Simulation summary

| formula | symmetry | system | functional | remark | result | experimental value |
|---|---|---|---|---|---|---|
| TiMn2 Laves phase | - | (0001)-plane biaxial strain: +1.2% | GGA-PBE | - | density of states within about 0.4 eV of the Fermi level 1.279 states/eV per atom; spin polarisation near the Fermi level 14.71 %; largest spin moment on one atom 0.641 μB; energy relative to the unstrained cell 3.532 meV/atom; mean in-plane stress, positive in tension 3.831 GPa | - |
| molybdenum | - | - | GGA-PBE | - | bulk modulus 261 GPa | bulk modulus = 261 GPa (293 K) |
| CsCrP2Se7 | C2 | +1% uniaxial strain along [100], other dimensions held | MACE-MPA-0 (machine-learned potential) | - | energy relative to the unstrained cell 0.427 meV/atom; uniaxial stress, positive in tension 0.434 GPa | - |
| TiV | Cmmm | at the lattice parameters of TiNb | LDA+SOC | - | net moment 0.00 μB per atom | - |
| HfNbCSi | R3m | - | PET-MAD-S 1.6 (machine-learned potential) | - | elastic constant C44 91.78 GPa; Poisson's ratio (Hill average) 0.290; longitudinal speed of sound in a polycrystal 5.592 km/s; transverse speed of sound in a polycrystal 3.040 km/s; elastic Debye temperature 412.3 K | - |
| Y6ScGaN8 | C2/m | - | SCAN | - | computed band gap 0.79 eV | - |
| WMoS6 | P4mm | - | PET-MAD-S 1.6 (machine-learned potential) | doubtful: it relaxed to a cell whose proportions differ from the given one's by over 8% | elastic constant C44 9.55 GPa; Poisson's ratio (Hill average) 0.273; longitudinal speed of sound in a polycrystal 4.667 km/s; transverse speed of sound in a polycrystal 2.609 km/s; elastic Debye temperature 284.4 K | - |
| Hg2ZnSeTe2 | I-4m2 | - | GGA-PBEsol | - | volume 30.4 Å³ per atom | - |
| TiMo3Co8 | P-4m2 | (001)-plane biaxial strain: +2% | GGA-PBE | - | computed band gap 0.00 eV | - |
| Sc3Si2N3O4 | I-4m2 | at 7.5 GPa | r²SCAN | - | volume 9.2 Å³ per atom | - |
| Mo3ReS8 | Imm2 | +0.5% biaxial strain in the (010) plane | GFN1-xTB (tight binding) | doubtful: it relaxed to a cell whose proportions differ from the given one's by over 8% | density of states within about 0.4 eV of the Fermi level 0.229 states/eV per atom; energy relative to the unstrained cell 0.475 meV/atom; mean in-plane stress, positive in tension 0.878 GPa | - |
| Mg3CdZn4O8 | Pm | - | MACE-MPA-0+D3(BJ) (machine-learned potential) | - | bulk modulus 124 GPa | - |
| ZrSn2S2Se4 | P3m1 | at the lattice parameters of TiSn2S2Se4 | rev-vdW-DF2 | doubtful: the gap is so narrow that the bands may be crossed or inverted | computed band gap 0.03 eV | - |
| InGaS2 | - | sheet, at the lattice parameters of InGaSe2 | HSE06@PBE | - | computed smallest direct gap 2.131 eV | - |
| face-centered cubic elemental potassium | - | - | GGA-PBE | - | volume 73.4 Å³ per atom | K (Im-3m): volume = 71.77 Å³/atom (66 K, diffraction) |
| Fe2In | Cmmm | on the lattice of Fe2Al | GGA-PBE | - | computed band gap 0.00 eV | - |